DFT results

Task: estimate the LDA+SOC result for hcp elemental magnesium.
Answer: mean Fermi velocity 10.09 10⁵ m/s

Task: estimate the PET-OMAD-S (machine-learned potential) result for trigonal As<sub>3</sub>B<sub>5</sub>GaP<sub>3</sub> (P3m1, trigonal) (+1% strain applied along the [0001] axis).
Answer: volume 14 Å³ per atom

Task: estimate the PBEsol result for cubic CaLu<sub>2</sub>S<sub>4</sub> (Fd-3m, cubic) (remark: doubtful: it includes the strain energy of another functional's geometry).
Answer: energy of formation -2.1 eV per atom

As measured, PtAl2 (Fm-3m) has a formation enthalpy of -252 kJ/mol (quoted from the de Boer and Pretorius compilations).
Task: estimate the PET-OMat-S (machine-learned potential) result for trigonal platinum dialuminide (P-3m1, trigonal).
Answer: energy of formation -0.6 eV per atom

Task: estimate the LDA result for hexagonal MoS<sub>8</sub>TaW<sub>2</sub> (P-6m2, hexagonal).
Answer: density of states within about 0.4 eV of the Fermi level 0.176 states/eV per atom

In experiments on CuGaO2 (Pna21), the optical gap is 1.47 eV (at an unstated temperature, by diffuse reflectance, on a powder).
Q: What does HSEsol give for 2H-copper(I) gallium oxide (P6<sub>3</sub>/mmc, hexagonal)?
A: The calculated smallest direct gap is 3.461 eV.

Q: What does PBEsol give for BaSnZrTiO6 (F-43m)?
A: The energy of formation is -2.8 eV per atom.

Task: estimate the PBEsol result for Re2S3Se (P3m1).
Answer: density of states within about 0.2 eV of the Fermi level 0.770 states/eV per atom